According to DFT-LDA, In4N3As (space group No. 25) has a volume of 18 Å³/atom.
According to Stillinger-Weber (force field), CdZnS2 (space group P3m1) has a volume of 22 Å³/atom.
At the DFT-LDA level, ordered Zr0.5Ti0.5S2 (space group No. 59) (remark: doubtful: it relaxed to a cell whose proportions differ from the given one's by over 8%) shows an effective mass of electrons of 1.18 m0.
According to GGA-PBEsol, ZnSnO3 (space group R32) (started as R32) has a length of lattice vector a of 5.278 Å, a lattice parameter c of 14.22 Å, a ρ_calc of 6.740 g/cm3, an average nearest-neighbor distance of 2.033 Å and a minimum pair distance r_min around Sn sites of 2.041 Å.
At the GGA-PBEsol level, CdAs (space group No. 61) (biaxially strained by +1.6% in the (001) plane) shows a volume of 24 Å³/atom.
According to MACE-MPA-0+D3(BJ) (machine-learned potential), HfSnO4 (space group No. 115) has a volume of 11 Å³/atom.
At the GGA-PBEsol level, MnCoPtNi (space group Pmm2) (+0.5% biaxial strain in the (100) plane) shows a distance from nickel to the furthest atom in its first coordination sphere of 2.672 Å and an out-of-plane strain normal to (100) of -0.300 %.
According to r²SCAN, Mg2GeO4 (space group No. 164) (+1.6% strain along the [11-20] axis, no transverse cell relaxation) has a hole conductivity effective mass (directional harmonic mean) of 6.559 m0, an E_strained − E_unstrained of 1.351 meV atom⁻¹ and an axial stress under uniaxial loading (tensile positive) of 2.844 GPa.
According to r²SCAN, CrF3 (space group No. 167) has a hole conductivity effective mass (directional harmonic mean) of 3.664 m0 and a maximum site-projected spin moment of 2.867 Bohr magnetons. Experiment gives it an ordered moment of 3 μB (for Cr, 4.2 K).
According to PBE+U, Sr3V2AlO9 (space group Cm) has a maximum site-projected spin moment of 0.970 Bohr magnetons.
At the DFT-LDA level, Al3PAs2 (space group No. 156) shows an effective mass of electrons of 0.31 m0.
According to DFT-LDA, NbP (space group I41md) has a lowest ω_opt(Γ) (< 0 if imaginary) of 188.2 1/cm.
According to PET-OMat-S (machine-learned potential), TiAuLi2 (space group No. 123) has a C44 of 38.83 GPa and a Poisson's ratio (Voigt–Reuss–Hill average) of 0.322.
According to SevenNet-l3i5 (machine-learned potential), rhombohedral Ba2BiTaO6 has a volume of 16 Å³/atom.
At the GGA-PBEsol level, Ca2NBr (space group No. 166) shows a ρ_calc of 3.636 g/cm3, an average nearest-neighbor distance of 2.593 Å, a length of lattice vector a of 3.668 Å, a lattice parameter c of 20.46 Å and an average nearest-neighbor distance at the 3-coordinate Ca site of 2.440 Å. In the lab, it shows a = 3.717, c = 21.558 Å.
According to WC, Nb3Rh (space group Pm-3n) (-1.6% biaxial strain in the (001) plane) has a DOS within ~0.2 eV of EF of 0.798 states/eV per atom.
At the PET-OMAD-S (machine-learned potential) level, anti-CdI2-type Ti2O (space group P-3m1) (-4.5% biaxial strain in the (0001) plane, other dimensions held) (remark: without LO-TO splitting) shows a highest optical phonon frequency at Γ of 593 1/cm.
At the PET-OMat-S (machine-learned potential) level, FeCoTi4O8 (space group No. 216) shows a lowest ω_opt(Γ) (< 0 if imaginary) of 136.1 1/cm.
At the GGA-PBEsol level, Sn3N4 (space group No. 159) shows a computed VBM–CBM gap of 0.3 eV. When Sn3N4 (γ, spinel, Fd-3m) is measured, the band gap is 1.6 eV (direct, approximate).
At the GFN1-xTB (tight binding) level, TiPt3S6Se2 (space group No. 156) (biaxially strained by +1.2% in the (0001) plane) shows a computed VBM–CBM gap of 0.0 eV.
At the GGA-PBE level, ZnNi2O4 (space group No. 74) (uniaxial strain ε = -2.25% along [100]) shows a DOS within ~0.4 eV of EF of 0.531 states/eV per atom, a spin polarization near the Fermi level of 8.38 %, a maximum site-projected spin moment of 0.995 Bohr magnetons, an E_strained − E_unstrained of 1.984 meV atom⁻¹ and an axial stress under uniaxial loading (tensile positive) of -3.263 GPa.
At the PET-OMat-S (machine-learned potential) level, HgZnSTe (space group No. 160) (remark: without LO-TO splitting) shows a highest optical phonon frequency at Γ of 292 1/cm.
According to SevenNet-l3i5+D3(BJ) (machine-learned potential), BiSbTe3 (space group No. 160) has a C44 of 25.00 GPa.
According to MACE-MPA-0+D3(BJ) (machine-learned potential), MgS (space group F-43m) (remark: without LO-TO splitting) has a highest optical phonon frequency at Γ of 323 1/cm. As measured, MgS (Fm-3m) has a highest zone-centre phonon of 240 cm⁻¹ (infrared spectroscopy).